Crystal, Symmetry, Case, Method, Remark, Result, observed
Na₄AgAlSn₂, "C2/m, no. 12", "under uniaxial strain of +2% in the [001] direction, other dimensions fixed", DFT (PBEsol), doubtful, DOS near EF (about ±0.2 eV) 0.151 states/eV per atom, -
IrNi₃Ge₂Si₂, "Pm, no. 6", (001) in-plane biaxial strain of +1%, DFT (PBE), -, DOS near EF (about ±0.2 eV) 0.307 states/eV per atom; E(ε) − E(0) 2.219 meV/atom; ⟨σ∥⟩ (tension positive) 2.443 GPa, -
TiV₂, "Fd-3m, no. 227", in the unit cell of HfV₂, DFT (PBEsol), -, DOS near EF (about ±0.2 eV) 2.478 states/eV per atom; spin polarisation near the Fermi level -39.84 %; highest spin moment of any atom 0.357 Bohr magnetons, -
Pt3S2Se4, P-3m1, +1.5% uniaxial strain along [11-20], DFT-LDA, doubtful, DOS near EF (about ±0.2 eV) 0.208 states/eV per atom, -
WZrS₂Te₂, "P-6m2, no. 187", (0001) in-plane biaxial strain of +1.5%, DFT-LDA, -, DOS near EF (about ±0.2 eV) 0.403 states/eV per atom, -
NiCu₂Al₃, "Fmm2, no. 42", -, r2SCAN meta-GGA, -, DOS near EF (about ±0.2 eV) 0.400 states/eV per atom, -
CoNiSi, "F-43m, no. 216", in the unit cell of PtNiSi, r2SCAN meta-GGA, -, DOS near EF (about ±0.2 eV) 1.039 states/eV per atom; Fermi velocity averaged over the Fermi surface 3.158 10⁵ m/s; spin polarisation near the Fermi level -58.60 %; highest spin moment of any atom 1.978 Bohr magnetons, -
SnCdSSe, "P-6m2, no. 187", at a pressure of 4 GPa, rev-vdW-DF2, -, DOS near EF (about ±0.2 eV) 0.348 states/eV per atom, -
RuPt, "P-6m2, no. 187", at a pressure of 8 GPa, TPSS, -, DOS near EF (about ±0.2 eV) 1.295 states/eV per atom; Fermi velocity averaged over the Fermi surface 3.796 10⁵ m/s, -
Zr₂VRu₃Si₃, "Amm2, no. 38", (001) in-plane biaxial strain of +2%, BLYP, -, DOS near EF (about ±0.2 eV) 0.628 states/eV per atom; spin polarisation near the Fermi level 25.09 %; highest spin moment of any atom 1.018 Bohr magnetons, -
palladium silicide, "P6₃/mmc, no. 194", -, DFT (PBE), -, DOS near EF (about ±0.2 eV) 0.441 states/eV per atom, -
HfNbP₂, "P-6m2, no. 187", [1-100] axis strained uniaxially by +1.5%, DFT (PBEsol), -, DOS near EF (about ±0.2 eV) 0.425 states/eV per atom; E(ε) − E(0) 1.993 meV/atom; axial stress under uniaxial loading (tensile positive) 2.589 GPa, -
cadmium germanium phosphide, "R3m, no. 160", -, DFT (PBEsol), -, DOS near EF (about ±0.2 eV) 0.257 states/eV per atom; Fermi velocity averaged over the Fermi surface 3.759 10⁵ m/s, -
BaLaBi, I4/mmm, -, DFT (PBE), -, DOS near EF (about ±0.2 eV) 1.263 states/eV per atom, -
Ge₇C, "P-43m, no. 215", (001) in-plane biaxial strain of +3%, GFN1-xTB (tight binding), -, DOS near EF (about ±0.2 eV) 0.116 states/eV per atom; E(ε) − E(0) 14.31 meV/atom; ⟨σ∥⟩ (tension positive) 3.413 GPa, -
HfZr₂N₃, "I4/mmm, no. 139", -, DFT (PBE), -, DOS near EF (about ±0.2 eV) 0.303 states/eV per atom, -
W₉Zr, "P-6m2, no. 187", -, PW91, -, DOS near EF (about ±0.2 eV) 1.019 states/eV per atom, -
Ag₃Zn₃AlSn, "Pm, no. 6", -, DFT (PBEsol), doubtful, DOS near EF (about ±0.2 eV) 0.285 states/eV per atom, -
BiSe, Fm-3m, -, r²SCAN+D3(BJ), -, DOS near EF (about ±0.2 eV) 0.734 states/eV per atom; Fermi velocity averaged over the Fermi surface 10.23 10⁵ m/s, -
rhodium, -, -, DFT (PBE), -, DOS near EF (about ±0.2 eV) 1.363 states/eV per atom; Fermi velocity averaged over the Fermi surface 5.887 10⁵ m/s; G_VRH 154.0 GPa; Young's modulus E in the Hill approximation 385.3 GPa; c11 412.9 GPa; c12 181.2 GPa, "shear modulus = 150 GPa (fcc, 293 K), Young's modulus = 373 GPa (mechanical resonance at room temperature), C11 = 413 GPa (single crystal), C12 = 194 GPa (fcc, 300 K)"
fluorite-type PtGa2, Fm-3m, "+1.6% biaxial strain in the (001) plane, other dimensions held", DFT (PBE), -, DOS near EF (about ±0.2 eV) 0.452 states/eV per atom; Fermi velocity averaged over the Fermi surface 9.250 10⁵ m/s; E(ε) − E(0) 6.369 meV/atom; ⟨σ∥⟩ (tension positive) 3.369 GPa, -
ordered Si₀.₅Ge₀.₅, "P6₃/mmc, no. 194", -, DFT (PBEsol), -, DOS near EF (about ±0.2 eV) 0.364 states/eV per atom; Fermi velocity averaged over the Fermi surface 11.19 10⁵ m/s; G_VRH 27.72 GPa; Young's modulus E in the Hill approximation 74.75 GPa; energy per atom referenced to the P-3m1 structure 244.2 meV/atom, -
Li₆CS, "P-6m2, no. 187", -, DFT (PBE), -, DOS near EF (about ±0.2 eV) 0.105 states/eV per atom, -
CaZn₂Sb₂, "P-3m1, no. 164", -, DFT (PBEsol), -, DOS near EF (about ±0.2 eV) 0.049 states/eV per atom, -